Computed values

At the MACE-MPA-0 (machine-learned potential) level, TaYO4 in P-4m2, tetragonal shows a volume of 11.7 Å³/atom. In experiments on TaYO4 (P2/c), the volume is 12.22 Å³/atom (diffraction).
At the r2SCAN+D3(BJ) level, TlAlNP in R3m (at 3 GPa) shows a volume of 16.7 Å³/atom.
According to GGA-PBE, TiGe in F-43m, cubic has a formation energy of 0.42 eV/atom.
At the r²SCAN level, TiO2 in P3221, trigonal (at the lattice parameters of SnO2) shows a mean electron effective mass of 1.67 m_e. Experiment gives unstrained TiO2 (anatase, I41/amd) an electron mass of 1 m_e (single crystal).
At the MACE-MPA-0 (machine-learned potential) level, IrV3O8 in C2/m shows a lowest optical phonon at the zone centre (negative if imaginary) of 81.21 cm⁻¹.
At the GGA-PBE level, SnZn5 in R32, rhombohedral (at 15 gigapascals) shows a density of states within about 0.2 eV of the Fermi level of 0.299 states/eV per atom.
At the r²SCAN level, Hf2Ti2VN5 in C2/m (+1% biaxial strain in the (001) plane) shows a lattice constant a of 10.31 Å, a lattice constant b of 3.106 Å, a lattice constant c of 7.488 Å, a density of 9.122 g/cm³, a mean distance to the nearest neighbour of 2.091 Å and a shortest distance from Hf to its first shell of neighbours of 2.115 Å.
At the LDA level, h-BN (+1.6% uniaxial deformation along [11-20], cell otherwise fixed) shows a calculated smallest direct gap of 3.363 eV. When BN (hexagonal layered, P63/mmc) is measured, the smallest direct gap is 6.36 eV (film, 300 K, photocurrent excitation spectroscopy).
According to GGA-PBEsol, Y2InGaO6 in P-6m2 has a hole mass (harmonic mean over directions) of 1.141 m_e.
According to RPBE, Zr2SnCGe2 in P3m1, trigonal (remark: doubtful: it includes the strain energy of another functional's geometry) has a formation energy of 0.17 eV/atom.
According to PBE+D3(BJ), Mo2Se3Te in P3m1, trigonal (P3m1 site ordering, fraction of unlike pairs = 15%) has a density of 7.417 g/cm³, a mean distance to the nearest neighbour of 2.562 Å, a lattice constant a of 3.331 Å and a lattice constant c of 25.92 Å.
According to GGA-PBEsol, CuMgPCl in Pmm2, orthorhombic has a volume of 21.1 Å³/atom.
At the r²SCAN level, Zn2Hg2CdTe5 in Imm2, orthorhombic (+1.5% axial strain in the [100] direction) (remark: without LO-TO splitting) shows a highest zone-center phonon frequency of 175 cm-1.
At the r²SCAN level, Mg7SeSTe5 in Cm, monoclinic shows a hole mass (harmonic mean over directions) of 0.719 m_e.
At the GGA-PBE level, SnPbS2 in P4/mmm shows a volume of 26.4 Å³/atom.
According to MS2, MgCe in Pm-3m, cubic has a volume of 26.8 Å³/atom. Measurements on MgCe (Pm-3m) find a volume of 29.61 Å³/atom (diffraction).
According to GGA-PBE, BiAlSr2O6 in Fm-3m, cubic (at the lattice parameters of Sr2AlTaO6) (remark: without LO-TO splitting) has a highest zone-center phonon frequency of 815 cm-1.
At the GGA-PBE level, SnSiGe2 in P3m1, trigonal (+2.4% axial strain in the [1-100] direction) shows an energy relative to the unstrained cell of 4.143 meV/atom and a uniaxial stress, positive in tension of 2.191 GPa.
At the GGA-PBE level, GaSc2BN4 in Pm (on the lattice of GaAl2BN4) shows a mean electron effective mass of 0.61 m_e.
At the PBE+U level, AlCrCdO4 in Imma, orthorhombic shows a lattice constant a of 5.988 Å, a lattice constant b of 6.193 Å and a lattice constant c of 8.618 Å.
According to SevenNet-0 (machine-learned potential), BaSrRu2O6 in Amm2 has a formation energy of -1.71 eV/atom.
At the GGA-PBEsol level, SrZnSn2O6 in R3 (on the lattice of ZnCdSn2O6) (remark: doubtful) shows a hole mass (harmonic mean over directions) of 1.652 m_e.
According to GGA-PBEsol, Co4NbTa in P-6m2, hexagonal (ferromagnetic order) has a net magnetic moment of 0.27 μB/atom.
At the SevenNet-0 (machine-learned potential) level, TaBa2ScO6 in P4/mmm, tetragonal (P4/mmm site ordering, fraction of unlike pairs = 67%) shows a volume of 14.4 Å³/atom.